Compound  Space group  Case  Method  Remark  Result  experiment
monoclinic KClO3  P21/m  -  r2SCANh  -  computed min. direct gap 6.94 eV  band gap = 8.0 eV (reflection and photoemission yield spectra)
pyrophanite (manganese titanate)  -  using the r2SCAN+U-optimized structure  r2SCAN0  -  computed min. direct gap 4.78 eV  -
D023 HfAl3  I4/mmm  -  BLYP  -  V/N 17.8 Å³ per atom  -
silicon pyrophosphate  No. 205  -  MS2  without LO-TO splitting  top zone-centre optical mode 1354 cm-1  highest zone-centre phonon = 1234 cm⁻¹ (cubic, polycrystal, Ag mode, Raman spectroscopy)
Bi2Mo3O12  P21/c  -  DFT (LDA)  -  lattice parameter a 7.618 Å; lattice constant b 11.126 Å; cell parameter along the c axis 11.775 Å; β 115.50 degrees  -
2H-molybdenum diselenide  -  -  HSE06+D3  of the electrons alone, at long wavelengths  optical refractive index 3.65; birefringence 1.11  refractive index = 4.83 (2H, at 750 nm, Kramers-Kronig reflectivity), size of the birefringence = 1.44 (layered, uniaxial, at 1550 nm, optically negative, spectroscopic ellipsometry)
MnWO4  P2/c  -  DFT (PBEsol)  -  formation energy -1.98 eV atom⁻¹  formation enthalpy = -1305 kJ/mol, or -2.254 eV/atom (monoclinic, 298 K)
LaRu4P12  Im-3  -  revTPSS  -  stiffness matrix element C33 308 GPa; stiffness matrix element C44 103 GPa; stiffness matrix element C66 103 GPa  -
Hg7InS6Cl5  P-1  -  vdW-DF-cx  -  lattice parameter a 7.422 Å; lattice constant b 10.402 Å; cell parameter along the c axis 13.733 Å; α 108.91 degrees; β 105.28 degrees; lattice angle γ 93.41 degrees  -
Sr-åkermanite (strontium magnesium disilicate)  No. 113  -  HSEsol  -  V/N 13.5 Å³ per atom  volume = 13.81 Å³/atom (293 K, diffraction)
ε-Cu3Sn  No. 63  -  HSEsol  -  V/N 13.8 Å³ per atom  volume = 14.29 Å³/atom (293 K, diffraction)
CsTi3Bi5  P6/mmm  -  revPBE  -  stiffness matrix element C33 14.3 GPa; stiffness matrix element C44 4.6 GPa; stiffness matrix element C66 19.5 GPa  -